Calculated properties

β-BeO, -2% uniaxial strain along [100]
functional: DFT (LDA)
calculated energy band gap: 7.28 eV
observed: unstrained BeO (wurtzite, P63mc): band gap 10.6 eV

Cd3SeTe2 (I-4m2)
functional: DFT (PBEsol)
heat of formation: -0.43 eV atom⁻¹

Mo3NbCN3 (Amm2)
functional: DFT (PBEsol)
heat of formation: -0.47 eV atom⁻¹

wurtz-stannite Ag2CdSiS4
functional: DFT (PBEsol)
heat of formation: -0.47 eV atom⁻¹

Na2InBiI6 (R3), +1% biaxial strain in the (0001) plane, other dimensions held
functional: mBEEF
conduction-band effective mass: 0.87 m_0

C12H10Cl2ZnN2O4 (P-1)
functional: rVV10
remark: doubtful
direction-averaged hole mass mh (harmonic mean): 1.540 m_0

Pd6AuCu2Sn3 (Pmmm)
functional: SevenNet-0 (machine-learned potential)
heat of formation: -0.39 eV atom⁻¹

RbIrS2 (P63/mmc)
functional: DFT (PBEsol)
Debye temperature from elastic wave velocities: 300.4 K

Ga4TeSe3 (R3m)
functional: PBEsol+D3
direction-averaged hole mass mh (harmonic mean): 0.289 m_0

In3Ga4BSb8 (P3m1)
functional: DFT (PBEsol)
heat of formation: 0.08 eV atom⁻¹

BaYMn2O6 (P4/mmm)
functional: DFT (PBEsol)
mass density: 6.400 g/cc
average nearest-neighbor distance: 2.051 Å
a-axis lattice constant: 3.830 Å
lattice parameter c: 7.642 Å
⟨dNN⟩ (Y site, 12-fold coordination): 2.606 Å

Zr3In2Ga (P4/mmm), -1.5% uniaxial strain along [100]
functional: hybrid DFT (HSE06)
density of electronic states g(E) within roughly 0.2 eV on either side of the Fermi level: 0.549 states/eV per atom
E_strain: 2.651 meV/atom
uniaxial stress (tension positive): -2.763 GPa

Pb3Ge6C (R3m)
functional: DFT (r2SCAN)
density of electronic states g(E) within roughly 0.2 eV on either side of the Fermi level: 0.386 states/eV per atom

NiAs-type IrSn, +1.5% biaxial strain in the (11-20) plane, other dimensions held
functional: hybrid DFT (HSE06)
calculated energy band gap: 0.00 eV

CoPS (P213)
functional: DFT (r2SCAN)
a-axis lattice constant: 5.401 Å
mass density: 5.142 g/cc
average nearest-neighbor distance: 2.178 Å
observed: CoPS (pyrite-type derivative): density 5.08 g/cm³ (298 K, tetragonal, X-ray density)

Zr4C2NO (P-1)
functional: DFT (r2SCAN)
density of electronic states g(E) within roughly 0.4 eV on either side of the Fermi level: 0.264 states/eV per atom
energy relative to the ordered Cmmm structure: -11.58 meV/atom